Simulation summary

Task: estimate the GLLB-SC result for a two-dimensional crystal of SnBiSbTe$_{4}$ (+3% in-plane biaxial strain).
Answer: directionally averaged hole effective mass (harmonic mean) 0.509 m_0

Experiment gives unstrained SiC (3-layer polytype, F-43m) a highest zone-centre phonon of 795 cm⁻¹ (Raman).
Task: estimate the r2SCAN meta-GGA result for 4H-SiC (+2% uniaxial deformation along [0001]) (remark: without LO-TO splitting).
Answer: highest-frequency Γ mode without LO–TO splitting 897 cm⁻¹

Task: estimate the r2SCAN+rVV10 result for tetragonal ordered Ca$_{2}$Sb$_{0.5}$As$_{0.5}$ [No. 107] (remark: doubtful: it includes the strain energy of another functional's geometry).
Answer: formation energy per atom -1.1 eV/atom

Measurements on Pt (Fm-3m) find a = 3.923 Å (face-centered cubic) and a density of 21.4 g/cm³ (at STP).
Task: estimate the DFT (PBE) result for Pt [Fm-3m].
Answer: lattice parameter a 3.964 Å, crystal density 20.80 g/cc and average nearest-neighbor distance ⟨d$_{NN}$⟩ 2.803 Å

Task: estimate the DFT (PBEsol) result for orthorhombic titanium tantalum silicide (TiTaSi$_{4}$) [No. 38] (remark: doubtful: it includes the strain energy of another functional's geometry).
Answer: formation energy per atom -0.5 eV/atom

Q: What does HSE06@PBE give for monoclinic ordered Sn$_{0.25}$Si$_{0.75}$O$_{2}$ [No. 5] (under biaxial strain of -2.4% in the (001) plane)?
A: The calculated direct gap E$_{g}$,dir is 5.382 eV.

In experiments on TiSi (Pnma) at ambient pressure, the band gap is 0 eV (metallic, no gap).
Task: estimate the DFT (PBE) result for cubic titanium silicide (TiSi) [No. 221] (at 1.5 GPa).
Answer: calculated electronic band gap 0.0 eV

In experiments on Rb3TiF7 (P4/mbm), the volume is 18.28 Å³/atom (diffraction).
Q: What does SevenNet-l3i5 (machine-learned potential) give for tetragonal rubidium titanium fluoride (Rb$_{3}$TiF$_{7}$) [No. 127]?
A: The volume per atom is 19 Å3/atom.

Task: estimate the PBE+D3 result for AlBNAs [P-6m2] (+1% biaxial strain in the (0001) plane).
Answer: conduction-band effective mass 0.25 m_0

Q: What does r2SCAN meta-GGA give for monoclinic molybdenum ruthenium germanide (MoRuGe$_{2}$) [No. 4]?
A: The formation energy per atom is -0.1 eV/atom.

Task: estimate the DFT (PBEsol) result for orthorhombic CrFePtPd intermetallic [No. 25] (+1.12% [001]/[010] shear strain).
Answer: electronic DOS in a window of about ±0.4 eV centered on the Fermi energy 0.951 states/eV per atom, max. atomic spin moment m$_{s}$ 2.813 μB, strain energy per atom 0.745 meV/atom and shear stress 1.579 GPa

Task: estimate the HSE06 hybrid DFT result for a two-dimensional crystal of lead oxide (PbO).
Answer: E$_{vac}$ − E$_{CBM}$ 1.8 eV